Within r2SCAN+rVV10, NbV2Sn [P42/mmc] is found to have a maximum magnetic moment on an individual atom of 1.36 μB, a μ_0M of 0.00 T, a magnitude of the spin polarization at the Fermi level of 0.0 % and an energetic preference for ferromagnetism over the lowest-lying alternative ordering of -43.7 meV per magnetic atom. Within r2SCAN meta-GGA, MgBa7 [P4/mmm] is found to have a maximum magnetic moment on an individual atom of 0.13 μB, a μ_0M of 0.01 T, a magnitude of the spin polarization at the Fermi level of 20 % and an energetic preference for ferromagnetism over the lowest-lying alternative ordering of 70 meV per magnetic atom. LaCo2Ge2 [I4/mmm] was studied in r2SCAN meta-GGA, where its maximum magnetic moment on an individual atom equals 1.15 μB, its μ_0M equals 0.00 T, its magnitude of the spin polarization at the Fermi level equals 0.0 % and its energetic preference for ferromagnetism over the lowest-lying alternative ordering equals -26 meV per magnetic atom. Within r2SCAN+rVV10, BiGdS3 [R3c] (remark: the magnetic order is undecided) is found to have a maximum magnetic moment on an individual atom of 6.96 μB, a μ_0M of 0.61 T and an energetic preference for ferromagnetism over the lowest-lying alternative ordering of 0.0 meV per magnetic atom. Heusler SnPd2Yb was studied in r2SCAN meta-GGA (remark: the magnetic order is undecided), where its maximum magnetic moment on an individual atom equals 0.40 μB, its μ_0M equals 0.06 T, its magnitude of the spin polarization at the Fermi level equals 72 % and its energetic preference for ferromagnetism over the lowest-lying alternative ordering equals 2 meV per magnetic atom. When SnPd2Yb (Fm-3m) is measured, the ordered moment is 1.4 μB (for Yb, 0.03 K, powder neutron diffraction). Within r2SCAN meta-GGA, CoZr2Hf [Cmcm] is found to have a maximum magnetic moment on an individual atom of 0.88 μB, a μ_0M of 0.00 T, a magnitude of the spin polarization at the Fermi level of 0.0 % and an energetic preference for ferromagnetism over the lowest-lying alternative ordering of -32 meV per magnetic atom. Within r2SCAN meta-GGA, FeSbO4 [Cmmm] is found to have a maximum magnetic moment on an individual atom of 3.94 μB and a μ_0M of 0.00 T. Within r2SCAN meta-GGA, CuNi4O5 [I4/m] is found to have a maximum magnetic moment on an individual atom of 1.57 μB, a μ_0M of 0.00 T and an energetic preference for ferromagnetism over the lowest-lying alternative ordering of -109 meV per magnetic atom. FeMn2LiO6 [R3] was studied in HSE06 hybrid DFT, where its maximum magnetic moment on an individual atom equals 3.92 μB, its μ_0M equals 0.13 T and its energetic preference for ferromagnetism over the lowest-lying alternative ordering equals -45 meV per magnetic atom. Ga2Ru2La [P4/mmm] was studied in r2SCAN meta-GGA, where its maximum magnetic moment on an individual atom equals 0.58 μB, its μ_0M equals 0.13 T, its magnitude of the spin polarization at the Fermi level equals 41 % and its energetic preference for ferromagnetism over the lowest-lying alternative ordering equals 14 meV per magnetic atom. FeCaLiSb2 [P21/c] was studied in r2SCAN meta-GGA, where its maximum magnetic moment on an individual atom equals 3.31 μB, its μ_0M equals 0.00 T and its energetic preference for ferromagnetism over the lowest-lying alternative ordering equals -242 meV per magnetic atom.